Q: What does r2SCAN+rVV10 give for BiNi (P63/mmc) (on the lattice of BiPd)?
A: The magnetic moment is 0.00 μB/atom.

Task: estimate the rVV10 result for SnHgSeTe (Pm) (-1.6% biaxial strain in the (100) plane).
Answer: longest distance from Te to its first shell of neighbours 3.296 Å and strain normal to the (100) plane 2.031 %

Q: What does GGA-PBEsol give for TaNb3As2Bi2 (Pmm2)?
A: The formation energy is -0.14 eV/atom.

Q: What does LAK give for SrCaAsI (Pmm2) (+0.5% biaxial strain in the (001) plane)?
A: The theoretical band gap is 1.07 eV.

Task: estimate the AM05 result for ordered CuIn0.5Al1.5 (Fmm2) (+0.75% shear strain between [001] and [010]).
Answer: theoretical band gap 0.00 eV

Task: estimate the GGA-PBE result for GeSi2O6 (C2).
Answer: lattice constant a 8.806 Å, lattice constant b 4.999 Å, lattice constant c 5.573 Å, density 3.043 g/cm³, mean distance to the nearest neighbour 1.645 Å and β of the conventional cell 90.66 °

Measurements on unstrained LiNbO3 (R3c) find a = 5.147, c = 13.856 Å (298 K, stoichiometric composition, X-ray diffraction). Measurements on unstrained LiNbO3 (trigonal 3m, R3c) find a density of 4.64 g/cm³ (single crystal).
Q: What does GGA-PBE give for ferroelectric LiNbO3 (R3c) (+2.4% uniaxial strain along [0001])?
A: The lattice constant a is 5.156 Å, the lattice constant c is 14.34 Å, the density is 4.461 g/cm³, the mean distance to the nearest neighbour is 1.922 Å, the shortest distance from Li to its first shell of neighbours is 2.085 Å and the longest distance from Li to its first shell of neighbours is 2.269 Å.

Q: What does GGA-PBEsol give for PbMoO2S (P4/mmm)?
A: The density of states within about 0.2 eV of the Fermi level is 0.543 states/eV per atom.

Q: What does EAM (force field) give for Pt3Au (Cmmm)?
A: The volume is 15.5 Å³/atom.

Task: estimate the GGA-PBE result for Nb2Zr2N3 (I4/mmm) (+1.2% uniaxial strain along [110]).
Answer: volume 13.0 Å³/atom

Task: estimate the SevenNet-l3i5 (machine-learned potential) result for MnCu7As4 (Amm2).
Answer: shear modulus (Hill average) 21.04 GPa and Young's modulus (Hill average) 58.87 GPa

Experimentally, Li (R-3m) has a volume of 21.06 Å³/atom (20 K, diffraction).
Task: estimate the MEAM (force field) result for 9R Li.
Answer: volume 21.3 Å³/atom

Task: estimate the HSE result for SbTaC2 (R3m).
Answer: theoretical smallest direct gap 2.041 eV

Task: estimate the GGA-PBEsol result for MgSnO3 (R3c) (-1% uniaxial strain along [0001]).
Answer: volume 11.1 Å³/atom

Q: What does PBE+D3(BJ) give for B4 MgO (-2.4% uniaxial strain along [1-100])?
A: The energy relative to the unstrained cell is 2.407 meV/atom and the uniaxial stress, positive in tension is -2.569 GPa.

In experiments on SnO2 (P42/mnm), the volume is 11.92 Å³/atom (diffraction).
Q: What does GGA-PBEsol give for fluorite-type SnO2 (Fm-3m)?
A: The volume is 11.0 Å³/atom.

Task: estimate the GGA-PBEsol result for Ta2SiS (Amm2) (remark: doubtful: the result may have an error that comes from the set-up or the analysis).
Answer: mean distance from the Si site to its first shell of neighbours 2.627 Å

Task: estimate the LAK result for ordered CdS0.5Se0.5 (R-3m) (+1.6% biaxial strain in the (0001) plane).
Answer: theoretical smallest direct gap 0.676 eV

Task: estimate the GGA-PBE result for GeSi2N4 (Pm) (+0.75% biaxial strain in the (100) plane).
Answer: longest distance from Ge to its first shell of neighbours 1.871 Å and strain normal to the (100) plane -0.567 %

Q: What does GGA-PBE give for Li4AgF5 (R-3m)?
A: The formation energy is -2.55 eV/atom.

Task: estimate the GGA-PBEsol result for Zn2Cd4SeTe5 (Pmm2) (+2.4% biaxial strain in the (010) plane, other dimensions held).
Answer: hole mass (harmonic mean over directions) 0.121 m_e, energy relative to the unstrained cell 10.35 meV/atom and mean in-plane stress, positive in tension 2.286 GPa

Q: What does SCAN give for AlVN2H (P-6m2)?
A: The magnetic moment is 0.17 μB/atom.

Q: What does GGA-PBE give for CdHgAsBr (R3m) (-1.2% uniaxial strain along [0001])?
A: The energy relative to the unstrained cell is 0.646 meV/atom and the uniaxial stress, positive in tension is -0.491 GPa.

Q: What does PET-OMAD-S (machine-learned potential) give for BaPbTiSnO6 (F-43m) (-2.4% uniaxial strain along [001])?
A: The energy relative to the unstrained cell is 5.835 meV/atom and the uniaxial stress, positive in tension is -6.147 GPa.